| Formula | Space group | Case | Functional | Result | lab value |
|---|---|---|---|---|---|
| Li2ZrTeO6 | R3 | - | revTPSS | V/N 10.8 Å3/atom | volume 10.70 Å³/atom (diffraction) |
| La$_2$TeO$_6$ | R$\bar{3}$, no. 148 | - | PBEsol | m$_e$* 0.92 m₀ | - |
| ZrNiSn | F$\bar{4}$3m, no. 216 | at the lattice parameters of ZrPtSn | HSE06 | calculated minimum direct band gap 1.228 eV; maximum site-projected spin moment 0.000 Bohr magnetons | unstrained ZrNiSn (half-Heusler, F-43m): smallest direct gap 1.0 eV (single crystal, optical reflectivity with Kramers-Kronig analysis) |
| brookite TiO$_2$ | Pbca, no. 61 | -1.5% biaxial strain parallel to (100) | PBE | longest center-to-vertex distance in the Ti coordination polyhedron 2.061 Å; ε$_{zz}$ (z normal to the (100) plane) 1.558 % | - |
| Mn$_2$PCl | P3m1, no. 156 | collinear AFM, moments changing sign from one (0001) plane to the next | PBEsol | lattice constant a 2.940 Å; c lattice constant 7.654 Å; density ρ 5.109 g/cm^3; mean nearest-neighbor separation 2.231 Å | - |
| Sc5In2N7 | C2/m | C2/m order with 38% unlike pairs | RPBE | directionally averaged hole effective mass (harmonic mean) 0.878 m₀ | - |
| theta-Al$_2$O$_3$ | C2/m, no. 12 | +0.8% biaxial strain parallel to (001) | CHGNet 0.3.0 (machine-learned potential) | V/N 9.8 Å3/atom | unstrained Al2O3 (C2/m): volume 9.37 Å³/atom (diffraction) |
| BaPbO3 | Imma | - | SevenNet-l3i5 (machine-learned potential) | V/N 16.5 Å3/atom | volume 15.44 Å³/atom (diffraction) |